DFT results

At the r2SCAN + SOC level, C5H8N12O5 (P-1) shows a bandgap (r2SCAN, SOC included) of 3.03 eV.
Experiment gives BaZrN2 (P4/nmm) a band gap of 1.97 eV (polycrystal, optical absorption edge). According to r2SCAN + SOC, barium zirconium nitride (BaZrN2) (P4/nmm) has a bandgap (r2SCAN, SOC included) of 1.41 eV.
According to r2SCAN + SOC, intermetallic BaCaSn (P6_3mc) has a bandgap (r2SCAN, SOC included) of 0.11 eV.
According to r2SCAN + SOC, cesium magnesium bismuth phosphide (Cs2Mg2BiP) (P4mm) has a bandgap (r2SCAN, SOC included) of 0.69 eV.
According to r2SCAN + SOC, K6O2IBr (P4/mmm) has a bandgap (r2SCAN, SOC included) of 1.51 eV.
As measured, ZnAl2S4 (layered hexagonal) has a band gap of 4.36 eV. At the r2SCAN + SOC level, zinc aluminum sulfide (ZnAl2S4) (P-42m) shows a bandgap (r2SCAN, SOC included) of 3.48 eV.
According to r2SCAN + SOC, C5H5BO4 (P2_1/c) has a bandgap (r2SCAN, SOC included) of 2.69 eV.
Measurements on Sb2Se3 (Pnma) find a band gap of 1.16 eV (indirect, optical absorption threshold). At the r2SCAN + SOC level, Sb2Se3 (R-3c) shows a bandgap (r2SCAN, SOC included) of 0.09 eV.